Simulation summary

formula	space group	system	theory	remark	maximum zone-center phonon frequency (no LO-TO splitting) [cm-1]	experiment
tetragonal ordered Sc₀.₅In₀.₅N	P4/mmm, no. 123	-	r2SCAN	without LO-TO splitting	527	-
NbAsO5	P4/nmm	-	PBEsol	without LO-TO splitting	983	-
wurtzite MgS	P63mc	-	PBEsol	without LO-TO splitting	339	MgS (Fm-3m): highest zone-centre phonon 240 cm⁻¹ (infrared spectroscopy)
cubic LiMg₂Pt	Fm-3m, no. 225	+0.5% biaxial strain in the (001) plane	PET-OMAD-S (machine-learned potential)	without LO-TO splitting	357	-
Ca2ZrHfO6	P4/mmm	-	PBE	without LO-TO splitting	800	-
hexagonal diamond Si	P63/mmc	+1.2% uniaxial strain along [1-100]	SCC-DFTB (tight binding)	without LO-TO splitting	507	unstrained Si (4-layer polytype, P63/mmc): highest zone-centre phonon 516 cm⁻¹ (powder, Raman at room temperature)
tetragonal NiO	P4₂/mmc, no. 131	+2% uniaxial strain along [100], other dimensions held	SevenNet-l3i5 (machine-learned potential)	without LO-TO splitting	443	unstrained NiO (R-3m): highest zone-centre phonon 398.6 cm⁻¹ (295 K, infrared reflectivity)
monoclinic AlGaIn₂N₄	P2₁, no. 4	+4.5% shear strain between [100] and [010]	PBEsol	without LO-TO splitting	697	-
tetragonal BaHf₂O₆Sr	P4/mmm, no. 123	on the lattice of BaSrTi2O6	PBEsol	without LO-TO splitting	1011	-
OZn	-	+1.6% uniaxial strain along [1-100], other dimensions held	Tersoff (force field)	without LO-TO splitting	668	OZn (P63mc): highest zone-centre phonon 552 cm⁻¹ (the silent B1 mode, at 10 K, by inelastic neutron scattering, on a single crystal)
NbS₂	-	2D sheet	PBEsol	without LO-TO splitting	390	-
half-Heusler ScNiSb	F-43m	-	PBEsol	without LO-TO splitting	248	-
tetragonal BrPSc₂	P4/mmm, no. 123	at 4 GPa	PBE	without LO-TO splitting	218	-
trigonal HfO₆Ta₂	P-3m1, no. 164	-	MACE-MPA-0 (machine-learned potential)	doubtful: it relaxed to a cell whose proportions differ from the given one's by over 8%; without LO-TO splitting	522	-
Ta5VN6	Cm	-	PET-OMAD-S (machine-learned potential)	without LO-TO splitting	723	-
tetragonal BiClO	P4/nmm, no. 129	-	PBE+D3(BJ)	without LO-TO splitting	466	-
trigonal MgN₂Sn	P3m1, no. 156	at 16 GPa	MACE-MPA-0 (machine-learned potential)	without LO-TO splitting	685	-
cubic InN	-	+1.5% uniaxial strain along [110]	PET-OMat-S (machine-learned potential)	without LO-TO splitting	433	InN (F-43m): highest zone-centre phonon 457 cm⁻¹ (film, Raman scattering)
Bi₂Se₃	-	2D sheet	PBE	without LO-TO splitting	175	-
trigonal ordered Ta₀.₅Nb₀.₅N	P3m1, no. 156	-	PET-OMAD-S (machine-learned potential)	without LO-TO splitting	623	-
L10 PtZn	-	-2% biaxial strain in the (001) plane	LDA	without LO-TO splitting	218	-
rhombohedral AlAsPY	R3m, no. 160	on the lattice of InAlPAs	PET-OMAD-S (machine-learned potential)	without LO-TO splitting	450	-
cubic AgCu₂Sb	F-43m, no. 216	at 6 GPa	PBEsol	without LO-TO splitting	149	-
monoclinic CGe₃	C2/m, no. 12	-	PET-OMat-S (machine-learned potential)	without LO-TO splitting	886	-